Simulation summary

Formula & Symmetry & Case & experiment & Method & Modulus of rigidity (G) [GPa] & Elastic modulus [GPa] \\
\hline
Dy$_3$Mg$_{13}$ & Im-3m & - & - & PBE & 15 & 40 \\
RbAuCl2 & Pa-3 & - & - & r²SCAN & 3 & 9 \\
As$_2$BaCr$_2$ & I4/mmm & - & - & r²SCAN & 30 & 77 \\
AlCo$_2$V & Fm-3m & - & - & r²SCAN & 122 & 306 \\
Au$_2$Ge$_2$Np & C2/m & - & - & r²SCAN & 24.5 & 68 \\
B$_2$Mg & I4$_1$/amd & - & B2Mg (P6/mmm): shear modulus = 115.6 GPa (polycrystal, 295 K, resonant ultrasound spectroscopy), Young's modulus = 273.5 GPa (ceramic, resonant ultrasound spectroscopy) & r²SCAN & 125 & 298 \\
Ge$_2$Ni$_2$Y & I4/mmm & non-spin-polarized & - & PBE & 49 & 129 \\
BiO$_6$Sr$_2$V & Cmc2$_1$ & - & - & r²SCAN & 26 & 68 \\